Calculated properties

Q: What does PBEsol give for anatase TiO2 (+3% (001) biaxial strain) (remark: without LO-TO splitting)?
A: The highest zone-center phonon is 558 cm-1.
In experiments on unstrained TiO2 (anatase, I41/amd), the highest zone-centre phonon is 639 cm⁻¹ (powder, Raman).

Q: What does MACE-MPA-0 (machine-learned potential) give for CaTiO2S (P4/mmm) (remark: without LO-TO splitting)?
A: The highest zone-center phonon is 406 cm-1.

Task: estimate the MACE-MPA-0 (machine-learned potential) result for Sn2GeSi (P-4m2) (+0.5% (001) biaxial strain) (remark: without LO-TO splitting).
Answer: highest zone-center phonon 293 cm-1

Q: What does GFN1-xTB (tight binding) give for InGaP2 (P3m1) ((0001) biaxial strain, ε_∥ = +1.6%, ε_⊥ = 0) (remark: without LO-TO splitting)?
A: The highest zone-center phonon is 326 cm-1.
In experiments on unstrained InGaP2 (alloy, F-43m), the highest zone-centre phonon is 372 cm⁻¹ (infrared transmission).

Q: What does PBEsol give for LiGaSiO4 (C2/m) (at 12 gigapascals) (remark: without LO-TO splitting)?
A: The highest zone-center phonon is 1028 cm-1.

Q: What does r2SCAN give for Al2Cu (P-3m1) (remark: without LO-TO splitting)?
A: The highest zone-center phonon is 354 cm-1.

Q: What does revPBE+D3(BJ) give for Al2PBi (R-3m) (on the lattice of Al2PSb) (remark: without LO-TO splitting)?
A: The highest zone-center phonon is 330 cm-1.

Q: What does r2SCAN give for TaCo2Al (P4/mmm) (remark: without LO-TO splitting)?
A: The highest zone-center phonon is 358 cm-1.

Q: What does PET-OMat-S (machine-learned potential) give for KMgAs (P4/nmm) (remark: without LO-TO splitting)?
A: The highest zone-center phonon is 286 cm-1.

Q: What does PBEsol give for SnSiO4 (Pc) (remark: without LO-TO splitting)?
A: The highest zone-center phonon is 1048 cm-1.

Task: estimate the MACE-MPA-0 (machine-learned potential) result for RhCd2 (P4/mmm) (+0.8% (001) biaxial strain) (remark: without LO-TO splitting).
Answer: highest zone-center phonon 188 cm-1

Q: What does PBEsol give for α-GeTe (remark: without LO-TO splitting)?
A: The highest zone-center phonon is 123 cm-1.
Experiment gives it a highest zone-centre phonon of 122 cm⁻¹ (rhombohedral, A1 mode, Raman).

Q: What does PBE give for GeZnO2 (Cmmm) (remark: without LO-TO splitting)?
A: The highest zone-center phonon is 505 cm-1.

Task: estimate the PET-MAD-S 1.6 (machine-learned potential) result for Li2SbPO6 (R-3) (remark: without LO-TO splitting).
Answer: highest zone-center phonon 862 cm-1

Q: What does MACE-MPA-0 (machine-learned potential) give for a sheet of MgI2 (in-plane uniaxial ε = +0.8%, ⊥ shortest lattice translation) (remark: without LO-TO splitting)?
A: The highest zone-center phonon is 295 cm-1.

Task: estimate the LDA result for MgO2 (Pa-3) (+0.5% biaxial strain in the (110) plane) (remark: without LO-TO splitting).
Answer: highest zone-center phonon 926 cm-1

Task: estimate the PBE result for Ti3Sn (Pm-3m) (remark: without LO-TO splitting).
Answer: highest zone-center phonon 237 cm-1

Task: estimate the PET-OMat-S (machine-learned potential) result for Cu6P3As (R-3m) (remark: without LO-TO splitting).
Answer: highest zone-center phonon 342 cm-1

Task: estimate the PBEsol result for InAlO3 (P63/mmc) (-0.5% (0001) biaxial strain) (remark: without LO-TO splitting).
Answer: highest zone-center phonon 757 cm-1

Task: estimate the PBEsol result for hexagonal-diamond Ge (P63/mmc) (remark: without LO-TO splitting).
Answer: highest zone-center phonon 290 cm-1
Experimentally, it has a highest zone-centre phonon of 299 cm⁻¹ (4-layer polytype, powder, Raman).

Task: estimate the PET-OMat-S (machine-learned potential) result for HgSbS2 (R-3m) (remark: without LO-TO splitting).
Answer: highest zone-center phonon 196 cm-1

Task: estimate the PBEsol result for Ge2SeTe (R-3m) (remark: without LO-TO splitting).
Answer: highest zone-center phonon 171 cm-1

Task: estimate the PBE+D3(BJ) result for MoSSe (P-6m2) ((0001) biaxial strain, ε_∥ = +1.6%, ε_⊥ = 0) (remark: without LO-TO splitting).
Answer: highest zone-center phonon 447 cm-1
Measurements on MoSSe (Janus 2H-type monolayer, P3m1) find a highest zone-centre phonon of 441 cm⁻¹ (monolayer, 298 K, Raman).

Task: estimate the r2SCAN result for beta-HGaO2 (Pmn21) (remark: without LO-TO splitting).
Answer: highest zone-center phonon 2807 cm-1

Task: estimate the PBE result for GeSiO3 (Amm2) (remark: without LO-TO splitting).
Answer: highest zone-center phonon 891 cm-1

Task: estimate the PBEsol result for SrBiO2I (Cmcm) (+1% biaxial strain in the (010) plane) (remark: without LO-TO splitting).
Answer: highest zone-center phonon 514 cm-1

Q: What does SevenNet-0+D3(BJ) (machine-learned potential) give for CdSc2O4 (Fd-3m) (remark: without LO-TO splitting)?
A: The highest zone-center phonon is 635 cm-1.

Q: What does PBE+D3 give for InGaTe2 (R3m) (remark: without LO-TO splitting)?
A: The highest zone-center phonon is 256 cm-1.

Q: What does vdW-DF-C09 give for WP (P-6m2) (remark: without LO-TO splitting)?
A: The highest zone-center phonon is 403 cm-1.

Q: What does r2SCAN give for CsVBr3 (P63/mmc) ((10-10) biaxial strain, ε_∥ = +4.5%, ε_⊥ = 0) (remark: not the ground state; without LO-TO splitting)?
A: The highest zone-center phonon is 253 cm-1.

Task: estimate the PET-OMat-S (machine-learned potential) result for CaMoSe2Cl (I-4m2) (remark: without LO-TO splitting).
Answer: highest zone-center phonon 269 cm-1

Q: What does SevenNet-0 (machine-learned potential) give for EuPb3 (Pm-3m) (remark: not the ground state; without LO-TO splitting)?
A: The highest zone-center phonon is 60 cm-1.